Task: estimate the HSE06 result for NaAgS in F-43m.
Answer: calculated smallest direct gap 1.307 eV

Task: estimate the HSE06 result for Al3B2As5 in R3m.
Answer: calculated smallest direct gap 1.272 eV

Task: estimate the r²SCAN+D4 result for ordered Mg0.6Zn0.4S in C2/m.
Answer: calculated smallest direct gap 1.904 eV

Q: What does evGW0@r²SCAN give for Ca3SiO5 (tricalcium silicate) in P-43m?
A: The calculated smallest direct gap is 5.635 eV.

Q: What does HSE06 give for Ba4P2ClBr in P2/m?
A: The calculated smallest direct gap is 1.906 eV.

Q: What does HISS give for fergusonite LaNbO4 in C2/c?
A: The calculated smallest direct gap is 6.160 eV.
In the lab, it shows a band gap of 4.35 eV (monoclinic fergusonite, powder, UV-vis diffuse reflectance).

Q: What does HISS give for ZnHg4SSe4 in Imm2 (lattice fixed to that of ZnCd4SSe4)?
A: The calculated smallest direct gap is 0.593 eV.

Task: estimate the DD-RSH-CAM result for AgAlO2 in P63/mmc (+1.5% uniaxial strain along [1-100]).
Answer: calculated smallest direct gap 4.745 eV

Task: estimate the SCAN0 result for LaInTe2 in R3m (+2% axial strain in the [11-20] direction).
Answer: calculated smallest direct gap 2.817 eV

Task: estimate the rSCAN result for HgAlSeI in P3m1 (lattice fixed to that of HgAlTeI).
Answer: calculated smallest direct gap 0.970 eV

Task: estimate the r²SCAN+D3(BJ) result for Mg3Zn4O7 in R3m.
Answer: calculated smallest direct gap 1.757 eV

Task: estimate the PBEsol result for ordered Cd0.8Hg0.2S in I-4m2.
Answer: calculated smallest direct gap 0.638 eV

Q: What does DD-r²SCANH give for BaAg2Se2 in P-3m1 (lattice fixed to that of SrAg2Se2)?
A: The calculated smallest direct gap is 2.003 eV.

Task: estimate the HISS result for Ga4AlAs3N2 in C2 (at 12 GPa).
Answer: calculated smallest direct gap 1.984 eV

Task: estimate the PBEsol result for ZnSiN2 (zinc silicon nitride) in R-3m.
Answer: calculated smallest direct gap 2.802 eV

Task: estimate the RS-DDH result for SnSi5C6 in C222.
Answer: calculated smallest direct gap 2.335 eV